Formula, Symmetry, System, Method, Remark, Result, experimental value
PdCoPt, P3m1, -, WC, -, N(E) within ~0.2 eV of EF 1.111 states/eV per atom; mean Fermi velocity ⟨vF⟩ 3.679 10⁵ m/s; degree of spin polarisation around EF -65.18 %; max. atomic spin moment ms 2.034 μ_B, -
Co4MoTa, F-43m, -, SCAN, -, N(E) within ~0.2 eV of EF 1.599 states/eV per atom, -
RePtS4, P2/m, on the lattice of PtReSe4, r2SCAN, -, N(E) within ~0.2 eV of EF 0.519 states/eV per atom, -
BiPtSr, P-6m2, at 2 GPa, r2SCAN, -, N(E) within ~0.2 eV of EF 0.414 states/eV per atom; mean Fermi velocity ⟨vF⟩ 6.435 10⁵ m/s, -
CoMo, Pm-3m, -, r2SCAN, not the ground state, N(E) within ~0.2 eV of EF 0.766 states/eV per atom; mean Fermi velocity ⟨vF⟩ 5.072 10⁵ m/s; degree of spin polarisation around EF 17.16 %; max. atomic spin moment ms 1.819 μ_B, -
Nb3Ta2C5, Immm, -1.5% uniaxial strain along [100], PBE, -, N(E) within ~0.2 eV of EF 0.334 states/eV per atom, -
Cu3Fe, P4/mmm, -, WC, -, N(E) within ~0.2 eV of EF 0.628 states/eV per atom; mean Fermi velocity ⟨vF⟩ 4.330 10⁵ m/s; degree of spin polarisation around EF -46.96 %; max. atomic spin moment ms 2.540 μ_B, -
ε-iron, -, +1.5% biaxial strain in the (10-10) plane, PBE, doubtful, N(E) within ~0.2 eV of EF 1.337 states/eV per atom; mean Fermi velocity ⟨vF⟩ 3.480 10⁵ m/s; strain energy Es 8.272 meV atom⁻¹; avg. in-plane stress (+ = tension) 8.678 GPa, -
Sc2MnS4Cl2, I4/mmm, +0.75% shear strain between [110] and [001], PBE, -, N(E) within ~0.2 eV of EF 0.529 states/eV per atom; max. atomic spin moment ms 3.281 μ_B; strain energy Es 0.027 meV atom⁻¹; shear stress 0.059 GPa, -
PbSnGe2, Pmn21, -1% biaxial strain in the (001) plane, r2SCAN, -, N(E) within ~0.2 eV of EF 0.075 states/eV per atom; strain energy Es 1.709 meV atom⁻¹; avg. in-plane stress (+ = tension) -0.816 GPa, -
Be2TiScSi2, P-3m1, at 4 GPa, PBE, -, N(E) within ~0.2 eV of EF 0.358 states/eV per atom, -
HgTm, Pm-3m, -, LDA, -, N(E) within ~0.2 eV of EF 5.284 states/eV per atom; mean Fermi velocity ⟨vF⟩ 0.741 10⁵ m/s; degree of spin polarisation around EF -89.41 %; max. atomic spin moment ms 1.221 μ_B, -
GeSn2C2, Imm2, at 1 GPa, LDA, "doubtful: the average over energy may be far from the value at the Fermi level itself, and can even change the other way", N(E) within ~0.2 eV of EF 0.296 states/eV per atom, -
AuLi, P63/mmc, -, PBE+D3(BJ), -, N(E) within ~0.2 eV of EF 0.243 states/eV per atom; mean Fermi velocity ⟨vF⟩ 7.922 10⁵ m/s, -
HgGeO3, R32, at 12 GPa, PBEsol, doubtful, N(E) within ~0.2 eV of EF 0.024 states/eV per atom, -
face-centered cubic cobalt, -, -2.4% biaxial strain in the (001) plane, PBE, -, N(E) within ~0.2 eV of EF 1.177 states/eV per atom; mean Fermi velocity ⟨vF⟩ 3.684 10⁵ m/s; degree of spin polarisation around EF -73.75 %; max. atomic spin moment ms 1.724 μ_B; strain energy Es 12.23 meV atom⁻¹; avg. in-plane stress (+ = tension) -7.440 GPa, "Co (cubic close-packed (fcc), nanocrystalline, Fm-3m): ordered moment = 1.8 μB (film, 21.6 nm, for Co, 300 K, SQUID magnetometry)"